crystal, symmetry, case, functional, result, measured
(110) L12-ordered Pt3Cu surface, -, -, r2SCAN+rVV10, electron work function 5.3 eV, -
YSb3Se6, No. 11, "neutral Sb vacancy, Sb-rich", r2SCAN+rVV10, formation energy E_f 1.1 eV, -
Li2GeS3, No. 169, -, DD-RSH-CAM with spin-orbit coupling, "theoretical bandgap difference (lowest direct − fundamental, DD-RSH-CAM) 0.00 eV", -
(001) Ga15CrSi16O48 surface, No. 8, -, r2SCAN, E_surf 1.1 J/m², -
rock-salt ScSe, No. 225, -, r2SCAN+rVV10, formation energy per atom -1.8 eV per atom, -
BiAs2S4, No. 1, -, DD-r2SCANH with spin-orbit coupling, difference between the lowest direct and fundamental band gaps (E_dir − Eg) in DD-r2SCANH 0.11 eV, -
LuVO3, Pnma, (121) surface, r2SCAN+U, E_surf 1.5 J/m², -
calcium silver fluoride (CaAgF4), No. 140, -, r2SCAN, shear modulus μ 35 GPa; modulus of elasticity in tension 92 GPa, -
rubidium sodium niobium oxide (RbNa2NbO4), No. 11, -, r2SCAN, formation energy per atom -2.3 eV per atom, -
CsK2Sc(PO4)2, P-3m1, -, r2SCAN, mean atomic volume 15 A^3/atom, "volume = 14.72 Å³/atom (293 K, diffraction)"
V-Pd-Ga compound V6PdGa, No. 200, -, r2SCAN, mean atomic volume 14 A^3/atom, -
ZrCuSn, Pnma, -, r2SCAN, density 8.12 g/cc; ΔE vs. competing phases -28 meV per atom; cohesive energy Ec 4.69 eV per atom; density of states at the Fermi level 0.39 per eV per atom, -
LaSbO4, P21/c, -, DD-RSH-CAM with spin-orbit coupling, "theoretical bandgap difference (lowest direct − fundamental, DD-RSH-CAM) 0.00 eV", -
magnesium tin nitride (Mg4Sn2N), No. 141, -, r2SCAN, density 4.44 g/cc; cohesive energy Ec 2.94 eV per atom; density of states at the Fermi level 0.333 per eV per atom, -
fcc Zr, -, -, r2SCAN, formation energy per atom 0.1 eV per atom, -
eta-Nb3Ni2Si, -, -, r2SCAN, theoretical bandgap energy 0.0 eV, -
tetragonal scheelite BiVO4, -, -, r2SCAN, bulk elastic modulus 139 GPa, BiVO4 (C2/c): bulk modulus = 150 GPa
indium tin telluride (In2SnTe), No. 122, start: r²SCAN, G₀W₀@r2SCAN, "smallest direct quasiparticle gap from G0W0 on top of r2SCAN 0.23 eV; energy difference between the lowest direct and fundamental quasiparticle gaps (G₀W₀, r²SCAN starting point) 0.00 eV", -
α-GeTe, No. 160, -, "the study of doping limits (r2SCAN+rVV10, against HSE06's band edges)", p-type Fermi level limit above Ev -0.44 eV; n-type Fermi-level limit below EC 0.663 eV, -
AgCuHgSnTe4, I-4, (123) surface, r2SCAN+rVV10, E_surf 0.5 J/m², -
barium strontium niobium oxide (BaSr5Nb36O96), No. 5, -, r2SCAN, mean atomic volume 13 A^3/atom, -
paratellurite (TeO2), -, Y atom occupying a Te lattice site, "the study of a defect (r2SCAN, along one configuration coordinate)", full width at half-maximum (FWHM) of the defect-related PL band at 300 K 0.60 eV; Huang-Rhys factor of the defect 14.8, -
titanium platinum carbide (Ti3PtC), No. 63, -, r2SCAN, net spin moment 0.0 μB per atom, -
monoclinic KLuW2O8, -, -, r2SCAN, density 7.62 g/cc; ΔE vs. competing phases -43 meV per atom; cohesive energy Ec 6.39 eV per atom, -